First-principles data

compound & space group & experimental value & theory & remark & static dielectric constant κ \\
\hline
LiMgPO4 & Pnma & static permittivity = 6.4 (ceramic, sintered at 950 C for 2 h) & revPBE & - & 8.8 \\
BiMn2O5 & Pbam & - & revPBE & - & 32.2 \\
BaSm2ZnO5 & No. 62 & static permittivity = 19.5 (ceramic, at microwave frequency) & PBE & - & 27.4 \\
monoclinic GaTe & - & static permittivity = 9.66 (monoclinic, in the basal plane) & RPBE & it relaxed far from the starting structure & 8.3 \\
Sr2YNbO6 & No. 14 & static permittivity = 32 (ceramic, microwave frequency) & revPBE+D3 & - & 33.6 \\
monoclinic SmPO4 & - & static permittivity = 11.1 (ceramic, microwave frequency) & HSEsol & - & 10.6 \\
CaFeSi2O6 & No. 15 & static permittivity = 8.99 (hedenbergite, diopside type) & HSEsol & - & 9.2 \\
wurtzite AlN & No. 186 & static permittivity = 9.14 (wurtzite, quoted from earlier experiment) & RPBE & - & 8.9 \\
scheelite-type SrMoO4 & No. 88 & static permittivity = 9.49 (ceramic, microwave frequency) & r2SCANh & - & 9.0 \\
orthorhombic CsPbBr3 & - & static permittivity = 20.5 (MHz dielectric measurement) & revPBE+D3 & - & 19.5 \\
bromellite (BeO) & - & static permittivity = 6.8 (ceramic, at 1 MHz) & revPBE & - & 7.5 \\
α-BiB3O6 & - & static permittivity = 12 (α, single crystal, 298 K, component eps11, constant stress) & PBE & it relaxed far from the starting structure & 8.3 \\
Ni3(BO3)2 & Pnnm & - & r2SCAN, with HSE06's ε∞ & - & 7.2 \\
triclinic ZnMoO4 & - & static permittivity = 8.67 (ceramic, microwave frequency) & HSE06+D3 & D3 may have made this false & 8.3 \\
xenotime TbPO4 & - & static permittivity = 8.5 (ceramic, microwave frequency) & r2SCAN0 & - & 7.9 \\
InBr & No. 63 & static permittivity = 34.7 & r2SCAN+D3 & - & 49.0 \\
Na2WO4 & Fd-3m & static permittivity = 5.8 (ceramic, microwave frequency, cold sintered, over 92% dense) & r2SCAN+D4 & - & 5.5 \\
rock-salt AgBr & Fm-3m & static permittivity = 13.1 (face centered cubic) & PBE0 & - & 15.4 \\
kyawthuite (BiSbO4) & - & static permittivity = 19.3 (powder, microwave dielectric measurement) & r2SCAN+D3 & - & 20.2 \\
spinel CdCr2Se4 & - & static permittivity = 10.27 (spinel, 79 K) & PBEsol+U & on the crystal relaxed again in that, with a U of 2.8 eV on Cr & 13.8 \\
rocksalt LiH & - & static permittivity = 13.2 (298 K, 6Li isotope) & B3LYP & - & 16.3 \\
rock-salt NaF & Fm-3m & static permittivity = 4.9 (NaCl type) & PBE+D3 & - & 5.0 \\
LiNb3O8 & No. 14 & static permittivity = 34 (ceramic, at microwave frequency) & PBE+D3 & - & 35.9 \\
BaSm2CuO5 & No. 62 & static permittivity = 16.5 (ceramic, microwave frequency) & r2SCAN+D3, with HSE06's ε∞ & - & 18.2 \\